tetragonal BeGeSb$_{2}$ (I-42d), Cl interstitial / a hydrogen-like model (on r2SCAN+rVV10's band mass) (remark: a hydrogen-like estimate) / donor transition level below the conduction band minimum 0.02 eV / energy separation between the deepest defect level and the nearest band edge 0.02 eV
wolframite-type ScTaO4 (P2/c), start: r²SCAN / G0W0 from r2SCAN / minimum direct band gap E$_{g}$ (G0W0 on r2SCAN) 6.37 eV / minimum direct gap minus fundamental gap from G0W0 on top of r2SCAN 0.00 eV
tetragonal Sc$_{4}$CSb$_{2}$ (I4/mmm) / r2SCAN+rVV10 (remark: the magnetic order is undecided) / net spin moment 0.17 Bohr magnetons per atom
tetragonal BiSc$_{2}$O$_{2}$ (I4/mmm) / PBEsol / rigidity modulus 38 GPa / elastic modulus (E) 99 GPa
cubic Zr$_{4}$Pd$_{2}$N(1 1 0) surface (Fd-3m) / r²SCAN / r2SCAN-calculated adsorption energy E$_{ads}$ for CO -3.30 eV
monoclinic BaV$_{4}$O$_{9}$(1 0 0) surface (P2/c) / r2SCAN+U / γ$_{surf}$ 0.54 J/m²
NaCrSe2 (R-3m) / r2SCAN+rVV10 / mean atomic volume 20.4 A^3/atom [experiment: volume = 20.50 Å³/atom (300 K, diffraction)]
orthorhombic LiLaAl (Imma) / r²SCAN / transport spin polarization (negative if minority spins dominate) 15 % / lowest intraband plasma frequency over all polarization directions 2.90 eV / intraband plasma frequency maximised over crystal directions 4.60 eV / ρλ product 17.7 10⁻¹⁶ Ω m² / ρλ figure of merit along the optimum axis 12.9 10⁻¹⁶ Ω m² / ρλ figure of merit along the least favorable axis 24.3 10⁻¹⁶ Ω m²
rhombohedral Ca$_{7}$GeTa$_{12}$O$_{38}$ (R3) / r2SCANh / heat of formation -3.10 eV/atom
tetragonal HgBeS$_{2}$ (I-42d) / an optimally tuned hybrid (PBE-based) / optimally tuned short-range exact-exchange fraction 26.5 % / Wannier spread Ω of the orbital used for tuning 2.40 Å²
tetragonal MgCdSn$_{2}$P$_{4}$ (I-4) / HSE06 with spin-orbit coupling where it matters, at 300 K / HSE06 hole DOS mass 0.68 m0
orthorhombic Zr$_{3}$NiAs$_{2}$ (Pnma) / r²SCAN / calculated density 7.43 g cm⁻³ / energy relative to competing phases 19 meV atom⁻¹ / atomization energy per atom 5.62 eV/atom / electronic DOS g(E$_{F}$) 0.53 per eV per atom